| Crystal | Symmetry | Functional | Remark | Formation energy per atom [eV/atom] | expt. |
|---|---|---|---|---|---|
| In₄PAs₃ | Cm | DFT (r2SCAN) | - | -0.38 | - |
| Fe₄PdNi₅ | Pmmm | hybrid DFT (HSE06) | doubtful: it relaxed to a cell whose proportions differ from the given one's by over 8% | -0.21 | - |
| Bi₂Si₃O₉ | P6₃/m | PBEsol+D3 | doubtful: it includes the strain energy of another functional's geometry | -2.30 | - |
| TiCo | Cmcm | mBEEF | doubtful: it includes the strain energy of another functional's geometry | -0.41 | TiCo (Pm-3m): formation enthalpy = -82.6 kJ/mol (298 K, direct synthesis calorimetry) |
| In₄AlGaF₁₂ | C2/m | DFT (PBEsol) | - | -2.48 | - |
| WFePt₂ | P4/mmm | hybrid DFT (HSE06) | doubtful: it includes the strain energy of another functional's geometry | -0.40 | - |
| Ag₄TeO₄S | P2₁3 | SevenNet-l3i5+D3(BJ) (machine-learned potential) | - | -0.68 | - |
| Y2IrSi | Amm2 | optB88-vdW | doubtful: it includes the strain energy of another functional's geometry | -0.91 | - |
| Mg₄Bi₂N | I4/mmm | DFT-LDA | doubtful: it includes the strain energy of another functional's geometry | -0.58 | - |
| GaAl₄P₄As | Imm2 | DFT (PBEsol) | - | -0.51 | - |
| W₂CoNi₂Si₄ | Imm2 | PET-OMat-S (machine-learned potential) | - | -0.06 | - |
| Cd₄ZnSeTe₄ | R3m | SevenNet-0 (machine-learned potential) | - | -0.50 | - |
| alpha-cristobalite GeO2 | P41212 | DFT (r2SCAN) | - | -1.75 | GeO2 (amorphous): formation enthalpy = -539.39 kJ/mol (298 K) |
| HfMn₄As₂ | P4₂/mnm | MACE-MPA-0 (machine-learned potential) | - | -0.33 | - |
| Sr₃AgIn | Cmcm | GAM | doubtful: it includes the strain energy of another functional's geometry | -0.07 | - |
| Sr₂GeAs₂ | P2₁/c | DFT (r2SCAN) | - | -1.04 | - |
| BiAs₂SbSe₂Te₄ | Pm | DFT-LDA | doubtful: it includes the strain energy of another functional's geometry | -0.07 | - |
| Na₃Sn₂F₆Cl | R3̄c | SevenNet-l3i5 (machine-learned potential) | - | -2.42 | - |
| In3Bi3Te5Se | Cm | MACE-MPA-0 (machine-learned potential) | - | -0.27 | - |
| CuCoAl | P-62m | DFT (PBEsol) | - | -0.14 | - |
| Co₂Pt | I4/mmm | DFT-LDA | doubtful: it includes the strain energy of another functional's geometry | -0.01 | - |
| K₂B₄BiPO₁₂ | P1̄ | SevenNet-0 (machine-learned potential) | - | -1.98 | - |
| CsNa₂CuS₂ | I4/mmm | DFT (PBEsol) | - | -0.90 | - |
| LaNdAl₂O₂Se₄ | Cm | MACE-MPA-0 (machine-learned potential) | - | -2.04 | - |